First-principles data

trigonal ZnSnF6 (P-31c) was studied in r2SCAN shifted to the HSE06 gap, where its onset of direct absorption at 1 per μm equals 7.01 eV, its calculated onset above band gap equals 0.66 eV, its onset of direct absorption at 10 per μm equals 7.64 eV, its direct absorption at 589 nm equals 0.00 per μm and its efficiency of an ideal solar cell 0.5 μm thick by direct absorption equals 0.0 %.

hexagonal La (P6/mmm) was studied in r²SCAN, where its volume equals 37.3 Å³/atom. Experimentally, La (Fm-3m) has a volume of 37.30 Å³/atom (diffraction).

Within r2SCAN+U, orthopyroxene-type CoSiO3 is found to have a largest spin moment within a sphere of 2.63 μB and a best other order less best altermagnet of -0.9 meV per magnetic atom.

Within r²SCAN, Fr4NaCd3F12 (Im-3m) is found to have a magnetisation of 0.032 T and a spin polarisation at Fermi level of -100 %.

Within r²SCAN, W3NiIr4 (I4/mmm) is found to have an interband ε2 (3 eV) of 27 and an interband ε2 (5 eV) of 13.

Within r2SCAN+U+rVV10, CsFeI3 (C2/c) is found to have an elastic constant (C46) of -0.1 GPa.

Ba3As2 (I-42d) was studied in r2SCAN+rVV10, where its mean Bader charge (Ba) equals 1.24 e and its mean Bader charge (As) equals -1.86 e.

Within r²SCAN, hexagonal BaPt3AuGa (P-6m2) is found to have a shear modulus of 39.5 GPa, a Young's modulus of 108 GPa, a Poisson ratio of 0.36, a density of 13.7 g/cm³, a hydrostatic bulk modulus of 126 GPa and a universal anisotropy index of 0.27.

hexagonal IrB (P-6m2) was studied in r²SCAN, where its mean Bader charge (Ir) equals -0.28 e and its mean Bader charge (B) equals 0.28 e.

Within r²SCAN, monoclinic Pt5CuZn6 (P2/m) is found to have a field gradient Vzz (Cu) of 4.08 ×10²¹ V/m², a field gradient's asymmetry (Cu) of 0.46, a quadrupole coupling size (Cu) of 21.7 MHz and a highest NQR line (Cu) of 11.2 MHz.

Within r²SCAN, rhombohedral TbNi12B6 (R-3m) is found to have a reflectance (450 nm) of 47 %, a reflectance (550 nm) of 54 %, a reflectance (633 nm) of 58 % and a reflectance (650 nm) of 59 %.

orthorhombic ScZr3Al2 (Pnma) was studied in r²SCAN, where its interband ε2 (3 eV) equals 15 and its interband ε2 (5 eV) equals 7.3.

Within r2SCAN shifted to the HSE06 gap, orthorhombic Cs2Be3Se4 (Ibam) is found to have an onset of direct absorption at 1 per μm of 4.31 eV, a calculated onset above band gap of 0.78 eV, an onset of direct absorption at 10 per μm of 5.03 eV, a direct absorption at 589 nm of 0.00 per μm and an efficiency of an ideal solar cell 0.5 μm thick by direct absorption of 0.0 %.

La2RhIrSn4 (Amm2) was studied in r²SCAN, where its density equals 8.70 g/cm³.

Within r2SCAN+rVV10, trigonal TlAgSbBr6 (P-31c) is found to have a resistivity times mean free path along worst axis of 72.9 ×10⁻¹⁶ Ω m².

monoclinic Mg2Pd5 (C2/c) was studied in r²SCAN, where its volume equals 15.3 Å³/atom.